SevenNet-0 (machine-learned potential) predicts that Ca2Pd3Si (R-3m) has a Voigt–Reuss–Hill shear modulus of 28.18 GPa, a Young's modulus (Voigt–Reuss–Hill average) of 76.90 GPa, an elastic stiffness c11 of 131.6 GPa, an elastic stiffness c12 of 69.30 GPa, an elastic stiffness c13 of 73.49 GPa and an elastic stiffness c33 of 159.0 GPa.
DFT (LDA) gives Sc2MnRu3Si4 (C222) (remark: doubtful: it includes the strain energy of another functional's geometry) an energy relative to the composition-weighted average of ScMn2Si2 and ScRu2Si2 in their I4/mmm forms of 41.65 meV per atom.
DFT-PBEsol predicts that CrGeS2 (R-3m) (with the lattice vectors of CrSnS2) has a mean density of states in a window of roughly ±0.2 eV centred on EF of 0.624 states/eV per atom, a Fermi velocity averaged over the Fermi surface of 3.245 10⁵ m/s, a spin polarization around the Fermi energy of 77.88 % and a maximum site-projected spin moment of 2.589 Bohr magnetons.
r2SCAN+rVV10 predicts that YMnF6 (Fm-3m) has a heat of formation of -3.6 eV atom⁻¹.
revTPSS predicts that Al6MoWCo4 (I4/mmm) (remark: doubtful: it includes the strain energy of another functional's geometry) has a heat of formation of -0.4 eV atom⁻¹.
r2SCAN+D3(BJ) predicts that Cd2Zn3Al (R-3m) has a mean density of states in a window of roughly ±0.2 eV centred on EF of 0.286 states/eV per atom.
DFT-r2SCAN predicts that ordered Mg0.5Hg0.5SnP2 (I-4) (under uniaxial strain of +1.6% in the [001] direction, other dimensions fixed) has a minimum optical phonon frequency ω_min at the Γ point (imaginary modes negative) of 52.27 cm^-1.
SG4 gives TiVMoRu (F-43m) a Debye temperature (elastic) of 470.3 K.
r2SCAN+D3(BJ) predicts that BaBiO2Br (I4mm) has a static εr of 19.
DFT-HSE06 predicts that InGa2PAs2 (Imm2) has a heat of formation of -0.4 eV atom⁻¹.
DFT-PBEsol gives Ru7Rh (Fm-3m) a bulk resistivity at room temperature of 8 μΩ cm.
DFT-r2SCAN predicts that W2SiGe (Pmmm) (on the lattice of Ti2SiGe) has a mean density of states in a window of roughly ±0.2 eV centred on EF of 0.717 states/eV per atom, a Fermi velocity averaged over the Fermi surface of 5.638 10⁵ m/s, a direction-averaged ωp of 8.033 eV and a ρ0λ averaged over transport directions of 5.696 10⁻¹⁶ Ω m².
DFT-r2SCAN predicts that SmIrPt (Imma) (with the lattice vectors of LaIrPt) (remark: doubtful: the cell isn't fully relaxed) has a total magnetic moment per atom of 1.9 μ_B/atom.
MS-PBEl predicts that eta-Hf3N2 (R-3m) has a calculated band-gap energy of 0.0 eV.
r2SCAN+D3(BJ)-ATM predicts that RbMgAs3O6 (R3) has a V/N of 18 Å³ per atom.
PET-OMAD-S (machine-learned potential) gives LaNi2Ge2 (I4/mmm) (remark: without LO-TO splitting) an ω_max(Γ) of 236 cm^-1.
DFT-PBEsol gives MgHf2C (R3m) a V/N of 18 Å³ per atom.
DFT-HSE06 predicts that GeSi2 (C2/m) has a calculated band-gap energy of 1.1 eV.
DFT-r2SCAN gives ordered Sn0.5Ge0.5S0.5Se0.5 (R3m) (1.5 GPa) a V/N of 23 Å³ per atom.
DFT-HSE06 predicts that Mg2PdPtH8 (C2/m) (remark: without LO-TO splitting) has an ω_max(Γ) of 2197 cm^-1.
PET-OMat-S (machine-learned potential) gives CaZnBr2 (R-3m) a heat of formation of -1.4 eV atom⁻¹.
DFT-PBEsol predicts that Li2CaMgBr6 (R3) has a Debye temperature (elastic) of 214.3 K.
DFT-r2SCAN predicts that RbBrF2 (P63/mmc) (remark: without LO-TO splitting) has an ω_max(Γ) of 504 cm^-1.
DFT-PBEsol gives NaAgZnSiTe4 (I-4) a me* of 0.12 mₑ.
LDA (VWN) gives CuAlS2 (P63/mmc) a calculated band-gap energy of 1.3 eV. Experimentally, CuAlS2 (I-42d) has a band gap of 3.49 eV (300 K, optical).
DFT-r2SCAN gives PbHfO3 (R-3) (remark: without LO-TO splitting) an ω_max(Γ) of 669 cm^-1.
AM05 gives c-BP (+1.5% shear deformation between [110] and [001]) a calculated minimum direct band gap of 3.146 eV. As measured, BP (F-43m) has a smallest direct gap of 4.25 eV (film, photo- and electroreflectance).
DFT-HSE06 predicts that CdPbN2 (I-42d) has a heat of formation of 0.7 eV atom⁻¹.
DFT-PBEsol gives ordered AlP0.5As0.25Sb0.25 (Amm2) (+0.75% biaxial strain parallel to (001)) a minimum optical phonon frequency ω_min at the Γ point (imaginary modes negative) of 55.57 cm^-1, a lattice thermal conductivity at 300 K, averaged over x, y and z of 30.59 W m-1 K-1 and a κl,avg (300 K, no isotope scattering) of 31.09 W m-1 K-1.
DFT (LDA) predicts that TaW5Mo2 (I4/mmm) has a mean density of states in a window of roughly ±0.2 eV centred on EF of 0.455 states/eV per atom.
GFN1-xTB (tight binding) predicts that tetragonal PtS (-1.5% biaxial strain parallel to (100)) has a minimum optical phonon frequency ω_min at the Γ point (imaginary modes negative) of 76.61 cm^-1.
optPBE-vdW gives Li3PSe4 (I-42m) a minimum optical phonon frequency ω_min at the Γ point (imaginary modes negative) of 53.08 cm^-1.